Computed values

Formula & Symmetry & System & Functional & Result & measured \\
\hline
Al$_{2}$CS & No. 166 & temperature: 300 & HSE06+D3 & BTE-predicted c-direction phonon thermal conductivity κ$_{ph}$ at 300 K in HSE06 5.70 W/mK & - \\
inverse Heusler GaCoFe$_{2}$ (110) surface & - & - & r2SCAN meta-GGA & surface energy σ 1.9 J m⁻² & - \\
Cu$_{2}$Ga$_{4}$Te$_{7}$ (copper gallium telluride) & No. 5 & - & r2SCAN+rVV10 & cell volume per atom 28 Å³ per atom & - \\
In$_{2}$Ba$_{4}$Te$_{2}$Se$_{5}$ & No. 127 & - & phonons at Γ and the response to a field (r2SCAN+rVV10) & static dielectric constant used in AMSET 13.5; polar phonon effective energy ħω_eff 19 meV & - \\
HfTiO$_{4}$ (hafnium titanium oxide) & No. 88 & spin-unpolarized & r2SCAN meta-GGA & formation energy per atom -3.6 eV atom⁻¹ & HfTiO4 (orthorhombic alpha-PbO2 type, disordered, Pbcn): formation enthalpy -2034 kJ/mol, or -3.513 eV/atom (powder, 298 K, oxide-melt solution calorimetry with tabulated oxide enthalpies) \\
Al2Ge2O7 & P2/m & temperature: 300 & HSE06 hybrid DFT & average lattice thermal conductivity without isotope scattering at 300 K from the Boltzmann transport equation using HSE06 19.29 W/mK; relative weight of the four-phonon channel in the scattering of phonons that carry heat, from HSE06-based Boltzmann transport at 300 K 2.2 %; mean free path above which phonons carry half of the heat at 300 K (Boltzmann transport, HSE06) 57.1 nm & - \\
Al$_{15}$Si$_{3}$P$_{11}$ & No. 25 & - & r2SCAN, from the optical spectrum & Drude plasma energy ħω_p 2.22 eV & - \\
Zn$_{4}$AlO$_{5}$ (zinc aluminum oxide) & No. 82 & - & r2SCAN meta-GGA & smallest eigenvalue of the plasma frequency tensor 3.43 eV; middle principal plasma frequency normalised by the highest 0.93; flat-surface solar absorptance 46 %; visible light transmittance of a film 10 nm thick 98 %; −ε$_{1}$/ε$_{2}$ at 633 nm 0.64; optical reflectance for 633 nm light 43 % & - \\
InSnSb$_{9}$ (indium tin antimonide) & No. 160 & - & r2SCAN+rVV10 & middle principal plasma frequency normalised by the highest 1; flat-surface solar absorptance 22 %; visible light transmittance of a film 10 nm thick 11 %; −ε$_{1}$/ε$_{2}$ at 633 nm 0.71; optical reflectance for 633 nm light 78 %; absolute reflectance anisotropy between polarizations at 633 nm 6 points & - \\
Sc$_{2}$GaSi (scandium gallium silicide) & No. 38 & - & r2SCAN meta-GGA & crystallographic density D$_{x}$ 4.10 g/cm³; energy relative to competing phases -11 meV per atom; cohesive energy E$_{c}$ 4.68 eV atom⁻¹; N(E$_{F}$) 0.61 per eV per atom & - \\
Sc$_{5}$Bi$_{4}$Te (scandium bismuth telluride) & No. 87 & - & r2SCAN+rVV10 & crystallographic density D$_{x}$ 7.46 g/cm³; energy relative to competing phases 8 meV per atom; cohesive energy E$_{c}$ 4.34 eV atom⁻¹; N(E$_{F}$) 0.29 per eV per atom & - \\
LaPtSb (lanthanum platinum antimonide) & No. 216 & temperature: 900, bands: hse06, carriers: holes, doping: 19 & phonons at Γ and the response to a field (r2SCAN) & static dielectric constant used in AMSET 21.2; polar phonon effective energy ħω_eff 15 meV & - \\
Cu4MgNb2Te8 & I-42m & - & phonons at Γ and the response to a field (r2SCAN) & static dielectric constant used in AMSET 8.6; polar phonon effective energy ħω_eff 21 meV & - \\
TbScB$_{4}$ (terbium scandium boride) & No. 191 & - & r2SCAN meta-GGA & r2SCAN electron-phonon resistivity at 300 K in the lowest-resistivity direction 12.84 μΩ cm; ratio of the largest to the smallest principal resistivity calculated with r2SCAN 1.11; ρ$_{ph}$(77 K) from Ziman's formula with r2SCAN 1.01 μΩ cm; phonon-limited temperature coefficient of resistivity α (300 K) 0.492 % per K; r2SCAN Drude scattering time τ at 300 K 13.2 fs; ħω_p (r²SCAN) 5.29 eV & - \\
α-Zr$_{2}$N$_{2}$S & - & - & MPB, on r2SCAN with the gap of HSE06 & minimum waveguide pitch (two guides, λ = 1550 nm) 1325 nm & - \\
Hf$_{3}$BeB$_{5}$ (hafnium beryllium boride) & No. 189 & spin-orbit: if heavy & the Boltzmann equation for a metal (r2SCAN, scaled by Ziman's formula, with PBEsol's spin-orbit correction) & phonon contribution to the resistivity at 77 K from Ziman's formula with the r2SCAN functional and any spin-orbit coupling (SOC) correction 0.75 μΩ cm & - \\